Calculated properties

Formula  Space group  System  Functional  Remark  Computed band gap [eV]  experiment
tetragonal O4 Sc1 Ta1  P$\bar{4}$m2, No. 115  -  r2SCAN meta-GGA  -  3.0  -
trigonal Te  -  +2% uniaxial strain along [1-100]  PBE+D3  doubtful: the gap is so narrow that the bands may be crossed or inverted  0.1  unstrained Te (hexagonal, P3121): band gap = 0.34 eV
Ti2CN  P3m1  -  DFT (PBE)  -  0.0  -
beta-NaFeO2-type MgSiN$_2$  -  +1.2% biaxial strain in the (010) plane  PBE0@PBE  -  6.1  unstrained MgSiN2 (Pna21): band gap = 5.6 eV (X-ray emission and absorption)
trigonal C3 Ge1 Pb3 Sn1  P3m1, No. 156  -  r2SCAN meta-GGA  -  0.0  -
tetragonal Cd1 Te5 Zn4  I$\bar{4}$m2, No. 119  -  DFT-LDA  -  1.1  -
Ba2ZrTiO6  Amm2  -  HSE06 hybrid DFT  -  4.3  Ba2ZrTiO6 (alloy, Pm-3m): band gap = 3.3 eV (diffuse reflectance)
Bi2 Se3  -  sheet  HSE06@PBE  -  1.4  -
In3GaTe2Se2  C2  -1.6% uniaxial strain along [001]  r2SCAN meta-GGA  -  0.5  -
monoclinic Hf1 Si4 Ti1 Zr2  Pm, No. 6  +2.4% biaxial strain in the (100) plane  revTPSS  -  0.0  -
SrSO3  P21/m  -  HSE06@PBE  -  5.9  -
tetragonal PbTiO3  P4mm  -  PBEsol0  -  3.6  -
monoclinic Al2 Ni3 Ti3  Pm, No. 6  -  DFT-LDA  -  0.0  -
C54-TiSi$_2$  -  -0.75% uniaxial strain along [100]  optB88-vdW  -  0.0  unstrained TiSi2 (Fddd): band gap = 0 eV (a metal, no gap)
Hg2ClI  I4mm  +3% uniaxial strain along [110], other dimensions held  HSE06@PBE  -  2.6  -
tetragonal Ge1 Hf1 O4  P$\bar{4}$m2, No. 115  on the lattice of HfSnO4  DFT (PBEsol)  -  0.4  -